When trigonal ZrPd2O6 [No. 162] (-1% uniaxial strain along [1-100]) is calculated with DFT (PBEsol), the cell volume per atom is 11.2 Å³ per atom.
We ran DFT (r2SCAN) on HfTeH2 [R3m] and found that its cell volume per atom is 13.8 Å³ per atom.
We ran rVV10 on rhombohedral zinc gallium telluride [No. 166] and found that its cell volume per atom is 31.2 Å³ per atom.
When eta-AuSn4 [No. 68] (+1.6% uniaxial strain along [001]) is calculated with r2SCAN+SOC, the cell volume per atom is 25.6 Å³ per atom. Measurements on unstrained AuSn4 (Aea2) find a volume of 24.84 Å³/atom (diffraction).
When tetragonal Zr4PdPt [No. 123] is calculated with hybrid DFT (HSE06), the cell volume per atom is 19.9 Å³ per atom.
We ran HISS on orthorhombic ZrSc2Pt3Pd3In3 [No. 44] (-1% biaxial strain in the (100) plane) and found that its cell volume per atom is 17.3 Å³ per atom.
We ran optB86b-vdW on monoclinic ZrPtS4 [No. 8] and found that its cell volume per atom is 19.9 Å³ per atom.
We ran hybrid DFT (HSE06) on rhombohedral YAlCO [No. 166] and found that its cell volume per atom is 13.3 Å³ per atom.
We ran r2SCAN+rVV10 on rhombohedral CdZn2In2O6 [No. 160] (at 2.5 GPa) and found that its cell volume per atom is 13.1 Å³ per atom.
When HfV4W [F-43m] is calculated with DFT (PBEsol), the cell volume per atom is 14.7 Å³ per atom.
When rhombohedral In3Au3AlAs7 [No. 160] is calculated with DFT (r2SCAN), the cell volume per atom is 25.7 Å³ per atom.
When monoclinic Ta9Sn2Pb [No. 12] is calculated with DFT (r2SCAN), the cell volume per atom is 18.7 Å³ per atom.
We ran DFT (PBEsol) on tetragonal Sc2Co [No. 140] and found that its cell volume per atom is 17.9 Å³ per atom. Measurements on it find a volume of 19.04 Å³/atom (diffraction).
We ran DFT (LDA) on monoclinic CdZn2S3 [No. 9] (at 8 GPa) and found that its cell volume per atom is 18.9 Å³ per atom.
We ran SevenNet-l3i5 (machine-learned potential) on LaCuGa2Al [Imm2] and found that its cell volume per atom is 19.4 Å³ per atom.
We ran DFT (PBEsol) on triclinic Cu2CdSnS2TeSe [No. 1] and found that its cell volume per atom is 23.5 Å³ per atom.
When orthorhombic PbSi5C2 [No. 38] is calculated with PET-OMAD-S (machine-learned potential), the cell volume per atom is 16.5 Å³ per atom.
We ran hybrid DFT (HSE06) on rhombohedral BiSb3 [No. 166] and found that its cell volume per atom is 32.7 Å³ per atom.
When tetragonal SrAc2S2H4 [No. 139] is calculated with DFT (r2SCAN), the cell volume per atom is 19.2 Å³ per atom.
When rhombohedral ordered YTe0.5Se0.5 [No. 160] (+0.75% uniaxial strain along [11-20]) is calculated with HSE12s, the cell volume per atom is 26.3 Å³ per atom.
When orthorhombic Mo4W3Al [No. 47] is calculated with DFT (r2SCAN), the cell volume per atom is 15.6 Å³ per atom.
When trigonal Ba2SrTiSn2O9 [No. 164] is calculated with SevenNet-l3i5 (machine-learned potential), the cell volume per atom is 13.9 Å³ per atom.
When monoclinic In2Sc3P5 [No. 12] is calculated with PET-OMAD-S (machine-learned potential), the cell volume per atom is 19.3 Å³ per atom.
We ran Stillinger-Weber (force field) on CdHgTe2 [Pmn21] and found that its cell volume per atom is 33.8 Å³ per atom.